Formula, Symmetry, System, Method, Remark, Result, measured
SrLi2Ag, No. 63, -, GGA-PBEsol, doubtful, density of states within about 0.2 eV of the Fermi energy 0.476 states/eV per atom, -
CoNiPt2, P-6m2, on the lattice of CoNiCu2, LDA, -, calculated band-gap energy 0.00 eV, -
Y3Lu3Ta2O14, No. 5, -, r²SCAN, -, unit-cell parameter a 10.42 Å; b-axis length 7.476 Å; cell length c 7.384 Å; density ρ 7.952 g/cc; nearest-neighbor distance averaged over all atoms 2.085 Å; β angle of the conventional unit cell 90.04 deg, -
LiLa2RuO6, C2/m, -, GGA-PBEsol, -, largest local spin magnetic moment μ_spin 1.878 μB, "LiLa2RuO6 (P21/c): ordered moment = 2.2 μB (for Ru, give or take 0.2, by neutron diffraction)"
Zr2PtS6, No. 162, +2% equibiaxial strain in (0001), r2SCAN+D3(BJ), -, V/N 22.4 Å³/atom, -
K3GaF6, No. 87, -, TASK, -, calculated Eg (direct) 9.867 eV, -
β-WO3, No. 60, uniaxial [001] strain of +1.2%, GGA-PBEsol, -, conduction-band effective mass 0.35 m₀, "unstrained WO3 (P21/c): electron mass = 0.9 m_e (298 K, approximate value)"
LaNiSn2, No. 63, +0.8% equibiaxial strain in (001), PBEsol+DMFT, -, largest paramagnetic-state d-shell local moment at long times 0.062 μB; maximum equal-time d-shell moment 0.955 μB; QP mass enhancement 1.132, -
Mn8Ge, I4/mmm, -, BEEF-vdW, -, density of states within about 0.2 eV of the Fermi energy 1.323 states/eV per atom, -
ZnSiCl6, No. 148, -, PET-MAD-S 1.6 (machine-learned potential), -, second-order elastic constant C44 24.15 GPa; νH 0.247; polycrystalline longitudinal sound velocity 4.918 km/s; isotropic aggregate VS 2.849 km/s; ΘD (elastic) 344.7 K, -
ZrPtSi, Pnma, +2% uniaxial strain along [001], r²SCAN, -, unit-cell parameter a 6.602 Å; b-axis length 3.886 Å; cell length c 7.715 Å; density ρ 10.55 g/cc; nearest-neighbor distance averaged over all atoms 2.583 Å; distance from platinum to the closest atom in its first coordination shell 2.494 Å, "ZrPtSi (Pnma): a = 6.597, b = 3.902, c = 7.54 Å (powder XRD, on the paper's own axes)"
CrCl2, No. 4, -, rVV10, -, unit-cell parameter a 3.413 Å; b-axis length 11.49 Å; cell length c 3.840 Å; density ρ 2.994 g/cc; nearest-neighbor distance averaged over all atoms 2.385 Å; β angle of the conventional unit cell 115.1 deg, CrCl2 (Pnnm): density = 2.88 g/cm³ (298 K)
MgC2, P42/mnm, +0.75% biaxial strain in the (110) plane, mTASK, -, conduction-band effective mass 0.41 m₀, -
Ag4TeO4S, P213, at 5 GPa, r²SCAN, -, conduction-band effective mass 0.35 m₀, -
RhNiZnGa, No. 216, +3.6% equibiaxial strain in (110), HSE, -, calculated band-gap energy 0.00 eV, -
AuSbAs, No. 198, at a pressure of 2 GPa, N12, -, calculated band-gap energy 0.00 eV, -
HfZr4C4As, I4/mmm, -, r²SCAN, -, density ρ 7.643 g/cc; nearest-neighbor distance averaged over all atoms 2.318 Å; unit-cell parameter a 3.464 Å; cell length c 24.12 Å; average of the 6 shortest interatomic distances from the As site 2.519 Å, -
AgCuAl2S4, No. 121, at a pressure of 15 GPa, SOGGA, -, reciprocal of the direction-averaged inverse hole effective mass 0.522 m₀, -
AgIn2F7, No. 166, -, r²SCAN, -, V/N 13.3 Å³/atom, -
CsAuHgSe2, No. 67, -, r²SCAN, -, density ρ 7.100 g/cc; nearest-neighbor distance averaged over all atoms 2.753 Å; unit-cell parameter a 6.929 Å; b-axis length 13.98 Å; cell length c 6.646 Å; mean first-shell distance at the Se site 2.424 Å, -
Pb4CdS5, No. 166, -, PET-MAD-S 1.6 (machine-learned potential), -, V/N 25.3 Å³/atom, -
Mg2CdAuZn4, Pm, -, r²SCAN, -, V/N 18.0 Å³/atom, -
GaInPAs, No. 17, -, PBEsol0, -, calculated band-gap energy 1.79 eV, -
MgMn2Cl6, C2/m, -, r2SCAN+rVV10, not the ground state, magnetic moment 1.11 μB/atom, -
HfMoSe3Te, No. 156, -, HSE, -, calculated band-gap energy 0.00 eV, -
Hf5Al2C3, No. 166, -, MACE-MPA-0 (machine-learned potential), -, minimum optical phonon frequency ω_min at the Γ point (imaginary modes negative) 45.90 cm⁻¹, -
palmierite-type Sr3V2O8, -, +3% equibiaxial strain in (0001), CHGNet 0.3.0 (machine-learned potential), -, "E(ε) − E(0) 6.203 meV/atom; average in-plane normal stress (+ tensile, − compressive) 2.069 GPa", -
TaO2, No. 14, -, LDA, doubtful: it includes the strain energy of another functional's geometry, formation energy per atom -2.99 eV atom⁻¹, -
Co3PdNi4, No. 12, at a pressure of 2.5 GPa, EAM (force field), -, V/N 11.4 Å³/atom, -
AlBiS, No. 36, -2% equibiaxial strain in (001), vdW-DF, doubtful, E(ε) − E(0) 5.920 meV/atom, -
CdV2O4, No. 63, -, optPBE-vdW, not the ground state, density of states within about 0.4 eV of the Fermi energy 0.471 states/eV per atom; spin polarization near the Fermi level 22.99 %; largest local spin magnetic moment μ_spin 0.483 μB, "CdV2O4 (I41/amd): ordered moment = 1.19 μB (powder, for V)"
Ti2Co3NiAl10, No. 38, uniaxial [010] strain of -1.6%, EAM (force field), doubtful: it relaxed to a cell whose proportions differ from the given one's by over 8%, E(ε) − E(0) 1.336 meV/atom; uniaxial normal stress (compression negative) -1.780 GPa, -